Computed values

formula; symmetry; case; experiment; functional; remark; result
monoclinic Sc₅Te₄Se₄; P2/m; -; -; r²SCAN+rVV10; -; "modulus of rigidity 15 GPa; Young's modulus (Y) 39 GPa"
orthorhombic thallium metavanadate (TlVO₃); Pbcm; (110) face; -; r²SCAN; -; γ_surf 0.3 J m-2
hexagonal ZnKAs; P6₃/mmc; -; volume = 26.43 Å³/atom (diffraction); r²SCAN; -; volume per atom 26 A^3/atom
Ti2TaO2N3; Cmcm; -; -; r²SCAN; -; r2SCAN electronic dielectric constant 8.65
orthorhombic AlBeZnPN₄(210) surface; Pna2₁; -; -; r²SCAN; -; ionisation energy 5.2 eV
cubic Nb₃Zr₅N₈; Im3̄m; neutral N vacancy, N-rich; -; r²SCAN; -; formation energy E_f 0.6 eV
cubic AlPt₇; Fm3̄m; -; -; r²SCAN; -; formation energy from the elements -0.4 eV/atom
Zr4O6(OH)4·H2O; C2/c; -; -; r²SCAN; -; formation energy from the elements -2.5 eV/atom
triclinic C₈P₄N₁₂S₈; P1̄; -; -; r²SCAN+rVV10; -; magnetic moment per atom 0.0 μ_B/atom
orthorhombic In₂PtCa(112) surface; Cmcm; -; -; r²SCAN; -; γ_surf 0.9 J m-2
orthorhombic Zn₃CuPt₉Ni₂Sc; Pmmm; -; -; r²SCAN; -; calculated bandgap energy 0.0 eV
W2SiB2; Pmmn; (001) surface; -; r²SCAN; -; electron work function 4.7 eV
NiRuP6; C2/m; (001) surface, no spin; -; r²SCAN; -; γ_surf 1.2 J m-2
hexagonal Hf₂Te; P6₃/mmc; -; -; r²SCAN; -; formation energy from the elements -0.5 eV/atom
orthorhombic Nb₁₂TiTl₂O₃₃; Cmmm; -; -; r²SCAN; -; "area-averaged γ of the equilibrium crystal shape (ECS) 0.33 J m-2; proportion of the equilibrium particle surface occupied by the dominant facet type 70 %; equilibrium morphology flatness 5.46; elongation of the equilibrium crystal shape 1.23; equilibrium morphology sphericity 0.57; ΔE_f (5 nm particle) -2.727 eV/atom"
monoclinic SrSbO₃; P2₁/c; -; -; r²SCAN; -; r2SCAN electronic dielectric constant 5.40
orthorhombic ordered In₀.₇₅Ga₀.₂₅N; Pmc2₁; -; -; r²SCAN; -; formation energy from the elements -0.2 eV/atom
Pt4Be; I4/m; -; -; r²SCAN; -; volume per atom 14 A^3/atom
BiMg2VO6; Pnma; -; -; r²SCAN; -; volume per atom 13 A^3/atom
monoclinic Ti₂Y₂Si₂O₁₁(001) surface; P2₁/c; -; -; r²SCAN; -; γ_surf 1.0 J m-2
monoclinic Hf₂GdRb₃O₄N₂(001) surface; C2/m; -; -; r²SCAN; -; γ_surf 0.5 J m-2
rhombohedral AlCuF₆; R3̄; start: r²SCAN; -; DFT (r²SCAN); -; band gap of the r2SCAN starting point for G0W0 2.00 eV
rhombohedral AuMnS₂(011̄2) surface; R3̄m; -; -; r²SCAN; -; electron work function 5.5 eV
tetragonal ordered Mg₀.₇₅Zn₀.₂₅O(110) surface; I4/mmm; -; -; the study of adsorption in HSE06+D4 (starting from r²SCAN's structures); at this coverage; HSE06+D4 adsorption energy of hydrogen -0.63 eV
MgZnGeSeBrCl3; P3m1; -; -; r²SCAN; -; magnetic moment per atom 0.0 μ_B/atom
cubic NbAg₃S₄; P4̄3m; -; -; r²SCAN+rVV10; -; volume per atom 27 A^3/atom
tetragonal SnAl₂CdAs₄; I4̄; -; -; r²SCAN; -; magnetic moment per atom 0.0 μ_B/atom
trigonal Bi₇Rb₆Te₁₄; P3̄m1; -; -; r²SCAN+rVV10; -; volume per atom 38 A^3/atom
BaPbO2; C2/c; (001) surface; -; r²SCAN; -; γ_surf 0.3 J m-2
SbSe2; C2/m; -; -; r²SCAN+rVV10; -; "elongation of the equilibrium crystal shape 1.12; equilibrium morphology flatness 1.15; proportion of the equilibrium particle surface occupied by the dominant facet type 50 %; area-averaged γ of the equilibrium crystal shape (ECS) 0.30 J m-2; ΔE_f (5 nm particle) -0.158 eV/atom; equilibrium morphology sphericity 0.88"
ZnSiSb2; I-42d; -; -; r²SCAN; -; volume per atom 27 A^3/atom
rhombohedral BiLiTe₂; R3̄m; -; -; r²SCAN+rVV10; -; incompressibility 34 GPa